{"compound": "MgB2O4", "space_group": "C2/c", "method": "r2SCAN", "elongation of the equilibrium shape": 1.7, "flatness of the equilibrium shape": 1.426, "share of the equilibrium shape on its main form of face [%]": 35, "mean surface energy of the equilibrium shape [J/m²]": 0.76, "formation energy of a 5 nm particle [eV per atom]": -2.674, "sphericity of the equilibrium shape": 0.84}
{"compound": "ZrNi4Pd", "space_group": "F-43m", "method": "r2SCAN", "density [g/cm³]": 9.40, "energy above competing phases [meV/atom]": -33, "cohesive energy [eV/atom]": 5.16, "states at Fermi level [per eV per atom]": 0.79}
{"compound": "ZrTaZn6", "space_group": "P4/mmm", "method": "r2SCAN", "energy of the cheapest swap of two unlike atoms [eV]": 0.04}
{"compound": "BaZnGe", "space_group": "P63/mmc", "method": "r2SCAN", "magnetic moment [μB/atom]": 0.00}
{"compound": "ordered Cd0.5Zn0.5GeP2", "space_group": "I-4", "method": "derived from a search for surface states (r2SCAN)", "remark": "may differ on a face or cut of like energy", "share of the crystal's semilocal gap that the face keeps [%]": 64}
{"compound": "Ba2ZnSb2", "space_group": "Ibam", "system": "(130) surface plane", "method": "r2SCAN+rVV10", "surface energy [J/m2]": 0.56}
{"compound": "Na2Mg(CO3)2", "space_group": "R-3", "method": "r2SCAN+rVV10", "volume [Å³/atom]": 10.2, "measured": "volume 10.52 Å³/atom (diffraction)"}
{"compound": "Mg16Hf7NbO32", "space_group": "C2/m", "method": "r2SCAN", "density [g/cm³]": 5.23, "energy above competing phases [meV/atom]": 97, "cohesive energy [eV/atom]": 6.20}
{"compound": "Pd5Ag2Sb", "space_group": "I4/mmm", "system": "(114) surface", "method": "RPBE", "remark": "on (114), next to Pd and Sb", "barrier to splitting adsorbed O2 in RPBE [eV]": 0.93, "barrier to splitting gaseous O2 in RPBE [eV]": 0.81, "energy of O2's fragments side by side in RPBE [eV]": -0.73, "transition-state energy for splitting O2 in RPBE [eV]": 0.811}
{"compound": "GaZr3N2", "space_group": "P6_3/mmc", "method": "r2SCANh", "magnetic moment [μB/atom]": 0.00}
{"compound": "Ga4TeSe3", "space_group": "P63mc", "method": "r2SCAN", "density [g/cm³]": 4.92, "energy above competing phases [meV/atom]": 25, "cohesive energy [eV/atom]": 3.26}
{"compound": "Fe5Si2B", "space_group": "I4/mcm", "system": "(101) surface", "method": "r2SCAN", "surface energy [J/m2]": 1.93}